DFT results

1. rutile NbO₂ (P4₂/mnm, no. 136), pressure: 2.5 GPa: PET-OMat-S (machine-learned potential) average volume per atom 12.2 Å^3/atom; vs experiment: NbO2 (I41/a) at ambient pressure: volume 11.68 Å³/atom (diffraction)
2. tetragonal Sr₂CdO₃ (I4/mmm, no. 139): LDA (VWN) (remark: doubtful) m_h* (harmonic average over directions) 1.220 mₑ
3. monoclinic SrZnAs (C2/m, no. 12): PBEsol m_h* (harmonic average over directions) 0.476 mₑ, Voigt–Reuss–Hill shear modulus 25.32 GPa, Young's modulus E in the Hill approximation 65.05 GPa, Poisson's ratio (Voigt–Reuss–Hill average) 0.285, speed of sound (longitudinal, polycrystalline) 4.044 km/s
4. Sc2HfAg (P4/mmm): PBEsol D_calc 7.550 g/cm³, mean nearest-neighbor separation 3.002 Å, cell length a 3.178 Å, c-axis lattice parameter 8.193 Å, avg. NN distance at the Ag site (12 neighbors) 3.035 Å
5. triclinic CuAgCdSnS₂Se₂ (P1, no. 1): HISS average volume per atom 24.4 Å^3/atom
6. tetragonal Cs₂CaBr₂I₂ (I4/mmm, no. 139): LDA CBM effective mass 0.31 mₑ
7. trigonal CsLiTeBr₆ (P312, no. 149): PBEsol CBM effective mass 1.69 mₑ
8. MgO2 (Cmcm): r²SCAN average volume per atom 10.2 Å^3/atom
9. HfNbTa2C4 (P2/m): HSEsol+SOC density of states within about 0.2 eV of the Fermi energy 0.244 states/eV per atom
10. tetragonal MnFe₂Co₃ (P4/mmm, no. 123), under biaxial strain of -2.4% in the (110) plane: TM theoretical band-gap energy 0.00 eV
11. monoclinic GeSnS₂Se₂ (Cm, no. 8), in the ZrSnS₂Se₂ lattice: r2SCAN+D3(BJ) mean nearest-neighbor separation 2.539 Å, avg. NN distance at the Ge site (6 neighbors) 2.550 Å
12. B2 RhAl (Pm3̄m, no. 221), under biaxial strain of -3% in the (110) plane: HSE03 average volume per atom 12.6 Å^3/atom
13. tetragonal SrCo₂As₂ (I4/mmm, no. 139): r2SCAN+rVV10 net spin moment 0.29 μB/atom
14. Cs3RbAs4H4 (P1): LDA theoretical direct band gap 0.739 eV
15. orthorhombic Si₂CSn (Fmm2, no. 42), under biaxial strain of -1.5% in the (010) plane: PET-OMAD-S (machine-learned potential) (remark: without LO-TO splitting) maximum zone-center phonon frequency (no LO-TO splitting) 694 cm^-1
16. LuSbS (I4/mmm): r²SCAN density of states within about 0.2 eV of the Fermi energy 0.045 states/eV per atom, Voigt–Reuss–Hill shear modulus 38.14 GPa, Young's modulus E in the Hill approximation 98.86 GPa, elastic tensor component C11 140.5 GPa, elastic tensor component C12 87.29 GPa, elastic tensor component C13 25.53 GPa
17. tetragonal CdIn₂SnAs₄ (I4̄2m, no. 121): PET-OMAD-S (machine-learned potential) bulk elastic modulus 54 GPa
18. tetragonal Cs₂AuBr (P4/mmm, no. 123): HSE06 lowest optical-branch frequency at the BZ center (negative for an imaginary mode) 33.73 cm^-1
19. hexagonal LiZr₃ (P6₃/mmc, no. 194): r²SCAN D_calc 5.459 g/cm³, mean nearest-neighbor separation 3.057 Å, cell length a 6.264 Å, c-axis lattice parameter 5.024 Å, avg. NN distance at the Li site (12 neighbors) 3.100 Å
20. hexagonal ScSb (P6₃/mmc, no. 194): HSE06 theoretical band-gap energy 0.00 eV
21. cubic HfAu₂Zn (Fm3̄m, no. 225): r²SCAN E_f -0.46 eV atom⁻¹
22. monoclinic PtCu₅ (P2/m, no. 10): PBEsol+SOC density of states within about 0.4 eV of the Fermi energy 0.341 states/eV per atom
23. MgHg7SSe7 (P3m1), on the lattice of MgCd7SSe7: r²SCAN mean nearest-neighbor separation 2.619 Å, avg. NN distance at the Hg site (4 neighbors) 2.642 Å
24. tetragonal ordered Zr₀.₅Hf₀.₅Ir₃ (P4/mmm, no. 123): r²SCAN phonon-limited basal-plane resistivity at 300 K 10.59 μΩ·cm, phonon contribution to the c-axis resistivity at 300 K 10.39 μΩ·cm, λ_e-ph 0.326, conduction-electron mean free path at 300 K 10.19 nm
25. tetragonal ZnY₂ (P4/mmm, no. 123): r²SCAN electrical resistivity at 300 K 106.3 μΩ·cm
26. monoclinic Pb₄Se₂STe (Cm, no. 8): r²SCAN average volume per atom 30.0 Å^3/atom
27. ThOHCl (R-3m): vdW-DF2 lowest optical-branch frequency at the BZ center (negative for an imaginary mode) 62.17 cm^-1
28. rhombohedral WPt₅ (R32, no. 155): EAM (force field) average volume per atom 15.7 Å^3/atom
29. rhombohedral ordered CaS₀.₅Se₀.₅ (R3̄m, no. 166), +0.75% [0001] uniaxial strain: PBEsol theoretical band-gap energy 1.90 eV
30. monoclinic In₃GaN₂As₂ (Cm, no. 8): SevenNet-0 (machine-learned potential) average volume per atom 20.8 Å^3/atom
31. monoclinic CuAu₂Ag₆Sn₃ (C2/m, no. 12): rev-vdW-DF2 (remark: doubtful: it includes the strain energy of another functional's geometry) E_mix (ref. AuAg₂Sn and CuAg₂Sn, both P4/mmm) 3.793 meV per atom
32. MgZn4SSe4 (R3m), at 1.5 GPa: r2SCAN+SOC theoretical band-gap energy 1.99 eV